DFT results

- SbNbO4 (space group P21/c, no. 14): DFT (LDA) theoretical band gap 2.16 eV; vs measured: SbNbO4 (Pna21): band gap 3.12 eV (powder)
- Ni3Sb (space group I4/mmm, no. 139): DFT-r2SCAN theoretical band gap 0.00 eV
- Zn2SiO4-III (space group Pnma), +4.5% shear strain between [001] and [010]: DD-RSH-CAM theoretical band gap 7.07 eV; vs measured: unstrained Zn2SiO4 (willemite, R-3): band gap 5.4 eV
- Rh4Pt (space group I4/m, no. 87), on the lattice of Rh4Ni: DFT-r2SCAN theoretical band gap 0.00 eV
- wurtzite-derived zinc silicon nitride: DFT (LDA) theoretical band gap 3.55 eV
- SrRhZn (space group P4/nmm): sX-LDA theoretical band gap 0.00 eV
- MgCdV2O7 (space group C2, no. 5): DFT-r2SCAN theoretical band gap 3.07 eV
- cadmium cyanamide (CdCN2) (space group R-3m, no. 166): AM05 theoretical band gap 2.32 eV
- wurtzite indium phosphide (space group P63mc, no. 186), -2.4% biaxial strain in the (11-20) plane, other dimensions held: DFT-r2SCAN theoretical band gap 1.37 eV; vs measured: InP (P63mc): band gap 1.42 eV (nanostructure, 300 K, photoluminescence)
- hexagonal Ga2S3 (space group P61), +1% biaxial strain in the (0001) plane: DFT-HSE06 theoretical band gap 2.92 eV; vs measured: unstrained Ga2S3 (Cc): band gap 2.8 eV
- OsIr3 (space group Cmmm, no. 65): HSEsol+SOC theoretical band gap 0.00 eV
- Al3AsSb2 (space group P3m1, no. 156), at 0.5 GPa: r²SCAN0 theoretical band gap 1.92 eV
- Sr2Bi2O7 (space group Imma, no. 74), -0.8% uniaxial strain along [001]: optB88-vdW (remark: doubtful: the gap is so narrow that the bands may be crossed or inverted) theoretical band gap 0.12 eV
- Ba2IrZnN (space group P4/mmm, no. 123), -1% uniaxial strain along [110]: r²SCAN+SOC theoretical band gap 0.00 eV
- Rb2MoOBr5 (space group I4mm, no. 107): DFT-HSE06 theoretical band gap 2.46 eV
- AlB3P4 (space group Cm, no. 8), +0.8% biaxial strain in the (010) plane: DFT-HSE06 theoretical band gap 1.17 eV
- InAl2PAs2 (space group I-4m2, no. 119), at 2 GPa: DFT-HSE06 theoretical band gap 2.00 eV
- antimony sulfochloride (SbSCl) (space group C2/m, no. 12): HSE03 theoretical band gap 1.82 eV
- Ca4TeSI2 (space group P2/m, no. 10), on the lattice of Ba4TeSI2: DFT-r2SCAN theoretical band gap 0.00 eV
- IrCu4Al5 (space group P4/m, no. 83): WC theoretical band gap 0.00 eV
- VSeCl (space group C2/m, no. 12): TM theoretical band gap 0.00 eV
- AlSeCl7 (space group P1, no. 1), at 4 GPa: HSE06+D3(BJ) theoretical band gap 4.07 eV
- CaMgTl2Br5Cl (space group P1, no. 1): DFT-PBEsol theoretical band gap 3.67 eV
- Zn2Y2Cu2As3P (space group Cm, no. 8): DFT-HSE06 theoretical band gap 0.52 eV